{"formula": "Mg(OH)₂", "sg": "Pmn2₁, orthorhombic", "xc": "r2SCAN+D3, harmonic", "lowest zone-center optical phonon frequency from r2SCAN (imaginary modes shown as negative) [cm-1]": 162, "highest optical phonon frequency at the Gamma point calculated with r2SCAN without LO/TO splitting [cm-1]": 3734, "lowest wavenumber of the cell-doubling phonons calculated with r2SCAN (negative if imaginary) [cm-1]": 114, "wavenumber of the largest imaginary mode at the r²SCAN level (written as negative, 0 if absent) [cm-1]": 0, "upper limit of the r2SCAN phonon spectrum [cm-1]": 3739, "⟨ω_ph⟩ (r2SCAN) [cm-1]": 908, "expt.": "Mg(OH)2 (brucite, P-3m1): highest zone-centre phonon = 3696 cm⁻¹ (powder, FTIR)"}
{"formula": "Ba₂B₆O₁₁", "sg": "Fdd2, orthorhombic", "xc": "r2SCAN, harmonic", "lowest zone-center optical phonon frequency from r2SCAN (imaginary modes shown as negative) [cm-1]": 52, "highest optical phonon frequency at the Gamma point calculated with r2SCAN without LO/TO splitting [cm-1]": 1442, "lowest wavenumber of the cell-doubling phonons calculated with r2SCAN (negative if imaginary) [cm-1]": 30, "wavenumber of the largest imaginary mode at the r²SCAN level (written as negative, 0 if absent) [cm-1]": 0, "upper limit of the r2SCAN phonon spectrum [cm-1]": 1443, "⟨ω_ph⟩ (r2SCAN) [cm-1]": 607}
{"formula": "tetragonal SrTiO₃", "sg": "I4/mcm, tetragonal", "xc": "r2SCAN, harmonic", "lowest zone-center optical phonon frequency from r2SCAN (imaginary modes shown as negative) [cm-1]": -86, "highest optical phonon frequency at the Gamma point calculated with r2SCAN without LO/TO splitting [cm-1]": 835, "lowest wavenumber of the cell-doubling phonons calculated with r2SCAN (negative if imaginary) [cm-1]": 66, "wavenumber of the largest imaginary mode at the r²SCAN level (written as negative, 0 if absent) [cm-1]": -86, "upper limit of the r2SCAN phonon spectrum [cm-1]": 835, "expt.": "SrTiO3 (cubic perovskite, Pm-3m): highest zone-centre phonon = 544 cm⁻¹ (single crystal, 300 K, infrared ellipsometry)"}
{"formula": "SnF₄", "sg": "I4₁/amd, tetragonal", "xc": "r2SCAN+rVV10, harmonic", "lowest zone-center optical phonon frequency from r2SCAN (imaginary modes shown as negative) [cm-1]": 94, "highest optical phonon frequency at the Gamma point calculated with r2SCAN without LO/TO splitting [cm-1]": 596, "lowest wavenumber of the cell-doubling phonons calculated with r2SCAN (negative if imaginary) [cm-1]": 62, "wavenumber of the largest imaginary mode at the r²SCAN level (written as negative, 0 if absent) [cm-1]": 0, "upper limit of the r2SCAN phonon spectrum [cm-1]": 615, "⟨ω_ph⟩ (r2SCAN) [cm-1]": 314}
{"formula": "Ta₂BSe₂", "sg": "P-3m1, trigonal", "xc": "r2SCAN+rVV10, harmonic", "lowest zone-center optical phonon frequency from r2SCAN (imaginary modes shown as negative) [cm-1]": 98, "highest optical phonon frequency at the Gamma point calculated with r2SCAN without LO/TO splitting [cm-1]": 639, "lowest wavenumber of the cell-doubling phonons calculated with r2SCAN (negative if imaginary) [cm-1]": 14, "wavenumber of the largest imaginary mode at the r²SCAN level (written as negative, 0 if absent) [cm-1]": 0, "upper limit of the r2SCAN phonon spectrum [cm-1]": 656, "⟨ω_ph⟩ (r2SCAN) [cm-1]": 256}
{"formula": "Pd3Sb", "sg": "Pmmn", "xc": "r2SCAN, harmonic", "lowest zone-center optical phonon frequency from r2SCAN (imaginary modes shown as negative) [cm-1]": 59, "highest optical phonon frequency at the Gamma point calculated with r2SCAN without LO/TO splitting [cm-1]": 189, "lowest wavenumber of the cell-doubling phonons calculated with r2SCAN (negative if imaginary) [cm-1]": -50, "wavenumber of the largest imaginary mode at the r²SCAN level (written as negative, 0 if absent) [cm-1]": -50, "upper limit of the r2SCAN phonon spectrum [cm-1]": 189}
{"formula": "Ca₄SbAsO", "sg": "I4mm, tetragonal", "xc": "r2SCAN+rVV10, harmonic", "lowest zone-center optical phonon frequency from r2SCAN (imaginary modes shown as negative) [cm-1]": 92, "highest optical phonon frequency at the Gamma point calculated with r2SCAN without LO/TO splitting [cm-1]": 390, "lowest wavenumber of the cell-doubling phonons calculated with r2SCAN (negative if imaginary) [cm-1]": 49, "wavenumber of the largest imaginary mode at the r²SCAN level (written as negative, 0 if absent) [cm-1]": 0, "upper limit of the r2SCAN phonon spectrum [cm-1]": 458, "⟨ω_ph⟩ (r2SCAN) [cm-1]": 187}
{"formula": "LiVO₂F₂", "sg": "I4₁md, tetragonal", "xc": "r2SCAN+rVV10, harmonic", "lowest zone-center optical phonon frequency from r2SCAN (imaginary modes shown as negative) [cm-1]": 118, "highest optical phonon frequency at the Gamma point calculated with r2SCAN without LO/TO splitting [cm-1]": 934, "lowest wavenumber of the cell-doubling phonons calculated with r2SCAN (negative if imaginary) [cm-1]": 72, "wavenumber of the largest imaginary mode at the r²SCAN level (written as negative, 0 if absent) [cm-1]": 0, "upper limit of the r2SCAN phonon spectrum [cm-1]": 934, "⟨ω_ph⟩ (r2SCAN) [cm-1]": 383}
{"formula": "MgThF₆", "sg": "Fm-3m, cubic", "xc": "r2SCAN, harmonic", "lowest zone-center optical phonon frequency from r2SCAN (imaginary modes shown as negative) [cm-1]": -24, "highest optical phonon frequency at the Gamma point calculated with r2SCAN without LO/TO splitting [cm-1]": 601, "lowest wavenumber of the cell-doubling phonons calculated with r2SCAN (negative if imaginary) [cm-1]": -23, "wavenumber of the largest imaginary mode at the r²SCAN level (written as negative, 0 if absent) [cm-1]": -24, "upper limit of the r2SCAN phonon spectrum [cm-1]": 611}
{"formula": "Be2P2O7", "sg": "C2", "case": "element: O", "xc": "r2SCAN+rVV10, harmonic", "lowest zone-center optical phonon frequency from r2SCAN (imaginary modes shown as negative) [cm-1]": 155, "highest optical phonon frequency at the Gamma point calculated with r2SCAN without LO/TO splitting [cm-1]": 1226, "lowest wavenumber of the cell-doubling phonons calculated with r2SCAN (negative if imaginary) [cm-1]": 25, "upper limit of the r2SCAN phonon spectrum [cm-1]": 1314, "⟨ω_ph⟩ (r2SCAN) [cm-1]": 600, "ratio of upper to lower edge energy of the lowest-energy phonon gap with the r2SCAN meta-GGA (taken as 1 if gapless)": 1.06}
{"formula": "CsCu₂IBr₂", "sg": "Cmcm, orthorhombic", "case": "element: Cu", "xc": "r2SCAN+rVV10, harmonic", "lowest zone-center optical phonon frequency from r2SCAN (imaginary modes shown as negative) [cm-1]": -34, "highest optical phonon frequency at the Gamma point calculated with r2SCAN without LO/TO splitting [cm-1]": 178, "lowest wavenumber of the cell-doubling phonons calculated with r2SCAN (negative if imaginary) [cm-1]": -43, "wavenumber of the largest imaginary mode at the r²SCAN level (written as negative, 0 if absent) [cm-1]": -43, "upper limit of the r2SCAN phonon spectrum [cm-1]": 183}
{"formula": "TaPt₂", "sg": "I4/mmm, tetragonal", "xc": "r2SCAN, harmonic", "lowest zone-center optical phonon frequency from r2SCAN (imaginary modes shown as negative) [cm-1]": 110, "highest optical phonon frequency at the Gamma point calculated with r2SCAN without LO/TO splitting [cm-1]": 180, "lowest wavenumber of the cell-doubling phonons calculated with r2SCAN (negative if imaginary) [cm-1]": -33, "wavenumber of the largest imaginary mode at the r²SCAN level (written as negative, 0 if absent) [cm-1]": -33, "upper limit of the r2SCAN phonon spectrum [cm-1]": 190}
{"formula": "Cs₂AgBiF₆", "sg": "Fm-3m, cubic", "xc": "r2SCAN+rVV10, harmonic", "lowest zone-center optical phonon frequency from r2SCAN (imaginary modes shown as negative) [cm-1]": -21, "highest optical phonon frequency at the Gamma point calculated with r2SCAN without LO/TO splitting [cm-1]": 468, "lowest wavenumber of the cell-doubling phonons calculated with r2SCAN (negative if imaginary) [cm-1]": 15, "wavenumber of the largest imaginary mode at the r²SCAN level (written as negative, 0 if absent) [cm-1]": -21, "upper limit of the r2SCAN phonon spectrum [cm-1]": 468, "octahedral rotation mode frequency (r2SCAN, negative means imaginary) [cm-1]": -21}
{"formula": "MgSi(OH)6", "sg": "R3", "xc": "r2SCAN+D3, harmonic", "lowest zone-center optical phonon frequency from r2SCAN (imaginary modes shown as negative) [cm-1]": 120, "highest optical phonon frequency at the Gamma point calculated with r2SCAN without LO/TO splitting [cm-1]": 3611, "lowest wavenumber of the cell-doubling phonons calculated with r2SCAN (negative if imaginary) [cm-1]": 87, "wavenumber of the largest imaginary mode at the r²SCAN level (written as negative, 0 if absent) [cm-1]": 0, "upper limit of the r2SCAN phonon spectrum [cm-1]": 3630, "⟨ω_ph⟩ (r2SCAN) [cm-1]": 1007}
{"formula": "NaLuF₄", "sg": "I4₁/amd, tetragonal", "xc": "r2SCAN, harmonic", "lowest zone-center optical phonon frequency from r2SCAN (imaginary modes shown as negative) [cm-1]": 22, "highest optical phonon frequency at the Gamma point calculated with r2SCAN without LO/TO splitting [cm-1]": 482, "lowest wavenumber of the cell-doubling phonons calculated with r2SCAN (negative if imaginary) [cm-1]": 54, "wavenumber of the largest imaginary mode at the r²SCAN level (written as negative, 0 if absent) [cm-1]": 0, "upper limit of the r2SCAN phonon spectrum [cm-1]": 482, "⟨ω_ph⟩ (r2SCAN) [cm-1]": 252}
{"formula": "BeCN2", "sg": "Cmc21", "xc": "r2SCAN, harmonic", "lowest zone-center optical phonon frequency from r2SCAN (imaginary modes shown as negative) [cm-1]": 273, "highest optical phonon frequency at the Gamma point calculated with r2SCAN without LO/TO splitting [cm-1]": 1487, "lowest wavenumber of the cell-doubling phonons calculated with r2SCAN (negative if imaginary) [cm-1]": 64, "wavenumber of the largest imaginary mode at the r²SCAN level (written as negative, 0 if absent) [cm-1]": 0, "upper limit of the r2SCAN phonon spectrum [cm-1]": 1630, "⟨ω_ph⟩ (r2SCAN) [cm-1]": 769}
{"formula": "SrScO(BO₃)", "sg": "Pnma, orthorhombic", "xc": "r2SCAN, harmonic", "lowest zone-center optical phonon frequency from r2SCAN (imaginary modes shown as negative) [cm-1]": 59, "highest optical phonon frequency at the Gamma point calculated with r2SCAN without LO/TO splitting [cm-1]": 1376, "lowest wavenumber of the cell-doubling phonons calculated with r2SCAN (negative if imaginary) [cm-1]": 36, "wavenumber of the largest imaginary mode at the r²SCAN level (written as negative, 0 if absent) [cm-1]": 0, "upper limit of the r2SCAN phonon spectrum [cm-1]": 1376, "⟨ω_ph⟩ (r2SCAN) [cm-1]": 450}
{"formula": "RbTlBr₃", "sg": "Fm-3m, cubic", "case": "element: Rb", "xc": "r2SCAN, harmonic", "lowest zone-center optical phonon frequency from r2SCAN (imaginary modes shown as negative) [cm-1]": -35, "highest optical phonon frequency at the Gamma point calculated with r2SCAN without LO/TO splitting [cm-1]": 147, "lowest wavenumber of the cell-doubling phonons calculated with r2SCAN (negative if imaginary) [cm-1]": -34, "wavenumber of the largest imaginary mode at the r²SCAN level (written as negative, 0 if absent) [cm-1]": -35, "upper limit of the r2SCAN phonon spectrum [cm-1]": 168}
{"formula": "NaGeAsO₅", "sg": "C2/c, monoclinic", "xc": "r2SCAN, harmonic", "lowest zone-center optical phonon frequency from r2SCAN (imaginary modes shown as negative) [cm-1]": 96, "highest optical phonon frequency at the Gamma point calculated with r2SCAN without LO/TO splitting [cm-1]": 891, "lowest wavenumber of the cell-doubling phonons calculated with r2SCAN (negative if imaginary) [cm-1]": 69, "wavenumber of the largest imaginary mode at the r²SCAN level (written as negative, 0 if absent) [cm-1]": 0, "upper limit of the r2SCAN phonon spectrum [cm-1]": 899, "⟨ω_ph⟩ (r2SCAN) [cm-1]": 410}
{"formula": "Rb₂Ca₉Se₉", "sg": "I4/mmm, tetragonal", "xc": "r2SCAN+rVV10, harmonic", "lowest zone-center optical phonon frequency from r2SCAN (imaginary modes shown as negative) [cm-1]": 17, "highest optical phonon frequency at the Gamma point calculated with r2SCAN without LO/TO splitting [cm-1]": 225, "lowest wavenumber of the cell-doubling phonons calculated with r2SCAN (negative if imaginary) [cm-1]": 4, "wavenumber of the largest imaginary mode at the r²SCAN level (written as negative, 0 if absent) [cm-1]": 0, "upper limit of the r2SCAN phonon spectrum [cm-1]": 257, "⟨ω_ph⟩ (r2SCAN) [cm-1]": 140}
{"formula": "CaHg₂", "sg": "I4/mmm, tetragonal", "xc": "r2SCAN, harmonic", "lowest zone-center optical phonon frequency from r2SCAN (imaginary modes shown as negative) [cm-1]": 62, "highest optical phonon frequency at the Gamma point calculated with r2SCAN without LO/TO splitting [cm-1]": 169, "lowest wavenumber of the cell-doubling phonons calculated with r2SCAN (negative if imaginary) [cm-1]": 26, "wavenumber of the largest imaginary mode at the r²SCAN level (written as negative, 0 if absent) [cm-1]": 0, "upper limit of the r2SCAN phonon spectrum [cm-1]": 179, "⟨ω_ph⟩ (r2SCAN) [cm-1]": 87}
{"formula": "ordered Rb₀.₅K₀.₅NbO₃", "sg": "Cm, monoclinic", "xc": "r2SCAN, harmonic", "lowest zone-center optical phonon frequency from r2SCAN (imaginary modes shown as negative) [cm-1]": 127, "highest optical phonon frequency at the Gamma point calculated with r2SCAN without LO/TO splitting [cm-1]": 872, "lowest wavenumber of the cell-doubling phonons calculated with r2SCAN (negative if imaginary) [cm-1]": 80, "wavenumber of the largest imaginary mode at the r²SCAN level (written as negative, 0 if absent) [cm-1]": 0, "upper limit of the r2SCAN phonon spectrum [cm-1]": 883, "⟨ω_ph⟩ (r2SCAN) [cm-1]": 328}
{"formula": "alpha-LiAlO₂", "sg": "R-3m, rhombohedral", "case": "element: Li", "xc": "r2SCAN, harmonic", "lowest zone-center optical phonon frequency from r2SCAN (imaginary modes shown as negative) [cm-1]": 258, "highest optical phonon frequency at the Gamma point calculated with r2SCAN without LO/TO splitting [cm-1]": 733, "lowest wavenumber of the cell-doubling phonons calculated with r2SCAN (negative if imaginary) [cm-1]": 110, "wavenumber of the largest imaginary mode at the r²SCAN level (written as negative, 0 if absent) [cm-1]": 0, "upper limit of the r2SCAN phonon spectrum [cm-1]": 856, "⟨ω_ph⟩ (r2SCAN) [cm-1]": 459}
{"formula": "TeO3", "sg": "R-3c", "xc": "r2SCAN, harmonic", "lowest zone-center optical phonon frequency from r2SCAN (imaginary modes shown as negative) [cm-1]": 227, "highest optical phonon frequency at the Gamma point calculated with r2SCAN without LO/TO splitting [cm-1]": 847, "lowest wavenumber of the cell-doubling phonons calculated with r2SCAN (negative if imaginary) [cm-1]": 95, "wavenumber of the largest imaginary mode at the r²SCAN level (written as negative, 0 if absent) [cm-1]": 0, "upper limit of the r2SCAN phonon spectrum [cm-1]": 873, "⟨ω_ph⟩ (r2SCAN) [cm-1]": 419}